Simulation summary

According to SevenNet-l3i5 (machine-learned potential), ThPdSn in F-43m has a cell volume per atom of 26.3 Å3/atom.

At the PBEsol level, lithium niobite (LiNbO$_{2}$) (uniaxial strain ε = -3.6% along [0001]) shows a direction-averaged hole mass m$_{h}$ (harmonic mean) of 0.561 mₑ, an E$_{strain}$ of 10.21 meV/atom and a uniaxial stress (tension positive) of -9.603 GPa.

At the r2SCAN+rVV10 level, tungsten tin telluride (WSnTe$_{4}$) in P3m1, #156 shows a ΔH$_{f}$ of 0.09 eV atom⁻¹.

At the B3LYP level, ordered Sn$_{0.5}$Si$_{0.5}$O$_{2}$ in Cmmm, #65 (in the unit cell of TiSiO$_{4}$) shows a computed smallest direct gap of 5.737 eV.

At the rigid-ion Morse (force field) level, ordered Sn$_{0.75}$Ge$_{0.25}$O$_{2}$ in C2/m, #12 shows a cell volume per atom of 11.3 Å3/atom.

At the PBE level, In3AlP3Sb in Amm2 shows a density of states within about 0.2 eV of the Fermi energy of 0.429 states/eV per atom.

At the PBE level, indium gallium aluminum nitride (InGa$_{2}$Al$_{3}$N$_{6}$) in Cm, #8 (-2.4% (010) biaxial strain) shows a unit cell dimension a of 11.64 Å, a cell length b of 3.277 Å, a c of 7.476 Å, a ρ of 5.057 g/cc, an average nearest-neighbor distance of 1.907 Å and a shortest Ga–neighbor distance in the first coordination shell of 1.916 Å.

At the PBE level, lanthanum copper titanium oxide (LaCuTi$_{2}$O$_{6}$) in P4/mmm, #123 shows a K$_{0}$ of 185 GPa.

At the PBE+D3 level, LiCl in P63mc shows a total (electronic + ionic) dielectric constant of 4.6. In experiments on LiCl (NaCl structure, Fm-3m), the static permittivity is 11.12 (75 K).

According to r2SCAN, hafnium oxide (HfO$_{2}$) in P4$_{2}$/nmc, #137 (remark: doubtful) has a direction-averaged hole mass m$_{h}$ (harmonic mean) of 1.245 mₑ.

At the rVV10 level, AlPAs2 in P-3m1 (on the lattice of AlBAs2) shows an average nearest-neighbor distance of 2.358 Å and an avg. NN distance at the P site (4 neighbors) of 2.377 Å.

According to PBEsol, wurtzite CdTe in P6$_{3}$mc, #186 (-1% (0001) biaxial strain) has a direction-averaged hole mass m$_{h}$ (harmonic mean) of 0.168 mₑ, an E$_{strain}$ of 1.629 meV/atom and a mean in-plane stress σ$_{∥}$ (positive = tensile) of -0.759 GPa. In experiments on unstrained CdTe (F-43m), the hole mass is 0.63 m_e.

At the RPBE level, LaZrNO$_{2}$ in Pmma, #51 (remark: doubtful) shows a direction-averaged hole mass m$_{h}$ (harmonic mean) of 0.634 mₑ.

According to PBEsol, B8NAs4Sb3 in P3m1 has a computed VBM–CBM gap of 0.00 eV.

At the PBE level, HfTaNbTiO$_{8}$ in Cmm2, #35 shows a ΔH$_{f}$ of -2.93 eV atom⁻¹.

At the r2SCAN level, thorium oxide (ThO$_{2}$) in Fm$\bar{3}$m, #225 (remark: without LO-TO splitting) shows a highest optical phonon frequency at Γ of 451 cm⁻¹. Experiment gives ThO2 (Fm-3m) a highest zone-centre phonon of 466 cm⁻¹ (by Raman spectroscopy, on a single crystal).

At the LDA level, wurtzite GaP in P63mc (+1.6% biaxial strain in the (10-10) plane) (remark: doubtful: the result may have an error that comes from the set-up or the analysis) shows a CBM effective mass of 0.08 mₑ. When unstrained GaP (zincblende, F-43m) is measured, the electron mass is 0.35 m_e (X minimum).

At the PBEsol level, cadmium manganese selenide (CdMnSe$_{2}$) in Cm, #8 (uniaxial strain ε = +1.5% along [001]) shows a net magnetic moment μ of 0.00 μB per atom.

At the PBE level, Mg$_{4}$PBr$_{5}$ in P$\bar{6}$2m, #189 shows a CBM effective mass of 0.26 mₑ.

According to PBE, Ru2CuAl6 in C2/m (at 10 GPa) has a density of states within about 0.2 eV of the Fermi energy of 0.208 states/eV per atom.

According to PBE, strontium magnesium hydride (SrMgH$_{4}$) in Cmc2$_{1}$, #36 has a cell volume per atom of 12.6 Å3/atom.

According to PBE+SOC, ordered Sn$_{0.5}$Ge$_{0.5}$Se in R$\bar{3}$m, #166 (remark: doubtful: it includes the strain energy of another functional's geometry) has a ΔH$_{f}$ of -0.32 eV atom⁻¹.

According to PBE, platinum palladium nickel silicide (Pt$_{2}$PdNiSi$_{4}$) in Pm, #6 has a unit cell dimension a of 5.491 Å, a cell length b of 3.543 Å, a c of 5.972 Å, a ρ of 9.540 g/cc, an average nearest-neighbor distance of 2.394 Å and a cell angle beta (conventional cell) of 90.11 deg.

According to HSE06, lanthanum yttrium lutetium oxide (LaYLu$_{2}$O$_{6}$) in R32, #155 has a computed VBM–CBM gap of 5.50 eV.

At the MACE-MPA-0+D3(BJ) (machine-learned potential) level, magnesium tin oxide (MgSnO$_{2}$) in Amm2, #38 shows a cell volume per atom of 13.5 Å3/atom.

According to RPBE+D4, magnesium zinc oxide (Mg$_{2}$ZnO$_{3}$) in P$\bar{3}$m1, #164 (uniaxial strain ε = -1.2% along [0001]) has a total (electronic + ionic) dielectric constant of 14.5.

At the PBEsol level, titanium oxide (TiO$_{2}$) in Pbcn, #60 (in the unit cell of GeO$_{2}$) shows a transverse acoustic velocity v$_{T}$ in polycrystalline form of 4.421 km/s and a Debye characteristic temperature from elastic data of 706.8 K. Experimentally, unstrained TiO2 (phase not stated) has a transverse speed of sound of 5.13 km/s (298 K). Experimentally, unstrained TiO2 (tetragonal) has a Debye temperature of 760 K (single crystal).

At the PBEsol level, In$_{2}$CoNiBi$_{2}$ intermetallic in R3m, #160 (uniaxial strain ε = +2.25% along [0001]) shows a unit cell dimension a of 4.391 Å, a c of 22.73 Å, a ρ of 10.04 g/cc, an average nearest-neighbor distance of 2.672 Å, a shortest Ni–neighbor distance in the first coordination shell of 2.673 Å and a d$_{max}$ from Ni to its first coordination shell of 3.031 Å.

According to GFN1-xTB (tight binding), indium gallium aluminum phosphide (In$_{2}$GaAl$_{2}$P$_{5}$) in Cm, #8 has a cell volume per atom of 23.3 Å3/atom.

According to optB88-vdW, ordered Ge$_{0.25}$Si$_{0.75}$O$_{2}$ in P2/m, #10 has a computed VBM–CBM gap of 3.46 eV.

According to PBEsol, InBSb$_{2}$ in P$\bar{4}$m2, #115 (+3% (100) biaxial strain) has a c of 6.359 Å, a ρ of 5.907 g/cc, an average nearest-neighbor distance of 2.470 Å, a shortest In–neighbor distance in the first coordination shell of 2.791 Å, a d$_{max}$ from In to its first coordination shell of 2.812 Å and a relative change in the (100) interplanar spacing of -3.740 %.

At the PBE level, yttrium chromium manganese oxide (Y$_{2}$CrMnO$_{6}$) in P$\bar{6}$m2, #187 (-1.2% (10$\bar{1}$0) biaxial strain) shows a computed VBM–CBM gap of 0.00 eV.